| formula | space group | system | measured | theory | remark | result |
|---|---|---|---|---|---|---|
| SrCaIn4As4 | P-3m1 | (10-11) surface | - | r2SCAN meta-GGA | may be polar | surface energy 0.75 J/m² |
| GaN3 | No. 140 | - | - | HSE06 hybrid DFT | - | net magnetic moment 0.00 μB per atom |
| wurtzite aluminium arsenide (10-10) surface | - | - | AlAs (F-43m): ionisation energy = 6 eV | r2SCAN+rVV10 | - | ionization potential 5.60 eV |
| Sr7LaO8 | Fm-3m | spin-orbit: if heavy | - | phonons alone in r2SCAN, at 300 K | - | phonon-limited resistivity at 300 K 37.39 μΩ cm; mean free path of electrons at 300 K in r2SCAN, with any correction for spin-orbit coupling 9.7 nm |
| YGeI | No. 164 | - | - | r2SCAN meta-GGA | - | ratio of the second-greatest to the greatest of the three principal plasma energies 1; share of sunlight that a flat surface absorbs 53 %; transmittance of daylight through a film 200 nm thick 0.00 %; plasmonic quality −ε1/ε2 at 555 nm 0.00; reflectance at 555 nm 37 %; contrast of the reflectance between polarisations at 555 nm 5 points |
| Zr10Co9CuSn2Bi8 | No. 81 | temperature: 900, bands: hse06, carriers: electrons, doping: 19 | - | AMSET without the carriers' screening of phonons (r2SCAN's bands fitted to HSE06's, with spin-orbit coupling) | - | Seebeck coefficient with 10¹⁹ electrons per cm³ at 900 K by AMSET -528 μV/K; peak power factor with electrons at 900 K by AMSET 27.8 μW/(cm K²); peak power factor with electrons at 900 K by AMSET along the best axis 50.6 μW/(cm K²); ratio of the best axis's peak power factor with electrons at 900 K by AMSET to the worst axis's at that doping 3.1; peak figure of merit with electrons at 900 K for an assumed lattice 1.33 |
| bismuth scandium oxide | No. 161 | - | - | HSEsol | - | net magnetic moment 0.00 μB per atom |
| Li2Ti3Pd2AuIn3 (316) surface | No. 119 | - | - | r2SCAN meta-GGA | may be polar | surface energy 1.63 J/m² |
| PbSn2As2 | R-3m | - | - | vdW-DF3-opt2 | - | volume 26.9 Å³ per atom |
| Ag2ZnSnTe4 | No. 82 | temperature: 600, bands: hse06, carriers: holes, doping: 19 | - | strained cells' levels (r2SCAN, without spin-orbit coupling) | - | holes' deformation potential 2.9 eV |
| As2SeS2 | C2/c | - | - | r2SCAN+rVV10 | - | formation energy -0.14 eV per atom |
| HfBeSi | No. 194 | - | - | G0W0 from r2SCAN | - | lifetime of electrons at 2 eV by G0W0 21.2 fs; inelastic mean free path of electrons at 2 eV by G0W0 14.8 nm; inelastic mean free path of electrons at 5 eV by G0W0 1.9 nm; lifetime of holes at 2 eV by G0W0 18.4 fs; inelastic mean free path of holes at 2 eV by G0W0 8.3 nm |
| V7SbO20 (001) surface | No. 85 | - | - | r2SCAN+rVV10 | - | surface energy 0.30 J/m² |
| Ba4PdP2 | No. 122 | - | - | r2SCAN+rVV10 | - | formation energy -1.06 eV per atom |
| titanium(IV) oxide | No. 60 | - | TiO2 (P42/mnm): volume = 10.41 Å³/atom (diffraction) | r2SCAN meta-GGA | - | volume 10.3 Å³ per atom |
| HgMn2S3 | No. 156 | - | - | HSE06 hybrid DFT | - | theoretical least direct gap 1.58 eV |
| LiGaGe2Si5As2 | No. 157 | - | - | r2SCAN+rVV10 | - | net magnetic moment 0.00 μB per atom |
| V2WO8 (100) surface | No. 35 | - | - | r2SCAN+rVV10 | - | surface energy 0.34 J/m² |
| tin(IV) oxide | No. 217 | - | SnO2 (cassiterite, P42/mnm): density = 6.95 g/cm³ (single crystal); SnO2 (tetragonal, P42/mnm): cohesive energy = 4.7372 eV per atom (0 K) | r2SCAN+rVV10 | - | density 3.01 g/cm³; energy above competing phases 570 meV/atom; cohesive energy 4.44 eV/atom |
| Na2HgGeS4 | No. 121 | - | - | r2SCAN, without spin-orbit coupling, over all directions | - | mean electron effective mass 0.25 electron masses |
| Ra7BaPd2Te2 | No. 164 | - | - | anisotropic Eliashberg theory in r2SCAN | - | superconducting temperature by anisotropic Eliashberg theory in r2SCAN 0.0 K |
| TiMoSi4 | No. 66 | - | - | r2SCAN meta-GGA | - | volume 13.6 Å³ per atom |
| Zr3SnO8 | No. 7 | - | - | HSE06 hybrid DFT | - | formation energy -3.09 eV per atom |
| Ca3MgNi8O16 (302) surface | No. 6 | - | - | r2SCAN meta-GGA | - | surface energy 1.39 J/m² |
| Mn3Sn | No. 63 | - | Mn3Sn (P63/mmc): volume = 15.77 Å³/atom (diffraction) | r2SCAN meta-GGA | - | volume 16.6 Å³ per atom |
| Ti4Nb2GaAlH2 | No. 139 | - | - | DFT (PBEsol) | - | formation energy -0.39 eV per atom |
| scandium(III) bromide | No. 167 | - | - | DFT (PBEsol) | - | net magnetic moment 0.00 μB per atom |
| lithium metavanadate (010) surface | No. 14 | - | - | r2SCAN meta-GGA | - | surface energy 0.47 J/m² |
| NiPd2Sn4 | No. 166 | - | - | r2SCAN meta-GGA | - | bulk modulus 106 GPa |
| Sc2Mg3N | No. 164 | - | - | r2SCAN meta-GGA | - | resistivity at 300 K 25.2 μΩ cm |
| ScTiB4 | No. 51 | - | - | DFT (PBEsol) | - | net magnetic moment 0.00 μB per atom |
| ScNb4C4N | No. 139 | - | - | DFT (PBEsol) | - | formation energy -0.89 eV per atom |